DFT results

Task: estimate the DFT-LDA result for CuAlSSe (R3m).
Answer: c$_{33}$ 126.5 GPa, c$_{44}$ 21.34 GPa, Voigt-Reuss-Hill Poisson ratio ν$_{VRH}$ 0.325, isotropic aggregate V$_P$ 5.245 km/s, aggregate shear-wave velocity V$_S$ 2.671 km/s and θ$_D$ from the mean sound velocity 332.7 K

Task: estimate the HSE06 hybrid DFT result for open-framework Si (Si24) (Cmcm).
Answer: calculated E$_g$ 1.06 eV
As measured, it has a band gap of 1.29 eV (powder, optical absorption edge).

Task: estimate the PBE+D4 result for AlSb (Pa$\bar{3}$).
Answer: total energy per atom referenced to the wurtzite (B4) structure 68.66 meV atom⁻¹

Task: estimate the DFT-LDA result for a sheet of NbTe$_2$ (on the lattice of VTe2) (remark: doubtful).
Answer: average DOS within approximately ±0.2 eV of the Fermi level 0.818 states/eV per atom

Task: estimate the DFT (PBE) result for TiSiN$_2$O (Cc).
Answer: bulk modulus K 112 GPa

Q: What does DFT (PBEsol) give for MgZn$_5$O$_6$ (R3)?
A: The calculated minimum direct band gap is 1.099 eV.

Q: What does PET-OMat-S (machine-learned potential) give for RbCr$_2$O$_6$ (Fd$\bar{3}$m) (remark: without LO-TO splitting)?
A: The maximum zone-center phonon frequency (no LO-TO splitting) is 535 cm^-1.

Task: estimate the PET-MAD-S 1.6 (machine-learned potential) result for GdFeO3-type LaTiO$_3$.
Answer: V/N 12.3 Å^3/atom
In the lab, it shows a volume of 12.52 Å³/atom (diffraction).

Q: What does WC give for YHf$_2$Zr (Pmm2)?
A: The heat of formation is 0.09 eV/atom.

Q: What does SevenNet-0 (machine-learned potential) give for a sheet of ordered MoTe$_{1.5}$S$_{0.5}$ (+1.2% biaxial strain in its plane)?
A: The softest optical mode frequency at q = 0 (negative if unstable) is 49.23 cm^-1.

Task: estimate the PET-OMat-S (machine-learned potential) result for BeLa2P2Te (P-6m2).
Answer: heat of formation -1.01 eV/atom

Task: estimate the revPBE result for a sheet of WS$_2$ (-2% biaxial strain in its plane).
Answer: strain energy per atom 14.15 meV atom⁻¹ and mean in-plane 2D stress (positive = tensile) -3.746 N/m